HISS+SOC run on SrAgBiSe3(010) surface (space group P2_1/m, #11), slab thickness = 8.4 Å finished: computed Eg (direct) = 1.850 eV
HSE06 run on PbCO2Cl (space group C2/m, #12) finished: computed Eg (direct) = 4.520 eV
HSE06 run on In4NP3(11-20) surface (space group P3m1, #156), slab thickness = 4.0 Å finished: computed Eg (direct) = 2.659 eV
GGA-PBEsol run on BaAg2HfSe4(001) surface (space group I222, #23), slab thickness = 4.2 Å finished: computed Eg (direct) = 2.437 eV
HISS+SOC run on HgGa2Po4 (space group I-42m, #121) (remark: doubtful: the gap is so narrow that the bands may be crossed or inverted) finished: computed Eg (direct) = 0.189 eV
HSE06 run on CsGaSe2 (space group C2/c, #15) finished: computed Eg (direct) = 3.487 eV
r²SCAN run on KNaTl2O2 (space group Cm, #8) finished: computed Eg (direct) = 2.005 eV
HSE06 run on In5P3As2 (space group R-3m), (11-20) surface, 3.9 Å film (remark: doubtful) finished: computed Eg (direct) = 0.292 eV; vs expt.: In5P3As2 (alloy, F-43m): band gap = 0.93 eV (film, 4 K, photoluminescence)
HISS run on ordered Si0.5Ge0.5(010) surface (space group P2_1/m, #11), H-passivated thin film, t = 5.9 Å finished: computed Eg (direct) = 2.416 eV
GGA-PBEsol run on ordered Mg0.5Hg0.5Te (space group I-42d, #122) finished: computed Eg (direct) = 0.780 eV
HSEsol run on MgPb4Se5(110) surface (space group C2/m, #12), slab thickness = 12.0 Å finished: computed Eg (direct) = 1.770 eV
GW (G0W0@r2SCAN) run on SnGe4SSe4(11-20) surface (space group R3m, #160), slab thickness = 5.9 Å finished: computed Eg (direct) = 1.980 eV
HSEsol run on CaHfS3 (space group Pnma), (100) surface, 13.9 Å film finished: computed Eg (direct) = 2.734 eV
LDA run on AlPSe3 (space group R3), sheet, 2 layers finished: computed Eg (direct) = 0.803 eV
HSE06 run on MgHg3SeTe3(11-20) surface (space group R3m, #160), slab thickness = 4.5 Å finished: computed Eg (direct) = 2.231 eV
HSE06 run on RbNaMgO2, (001) surface slab, ca. 9 Å thick, in the ordered crystal's own setting, outermost Rb sites occupied by Cs finished: computed Eg (direct) = 2.691 eV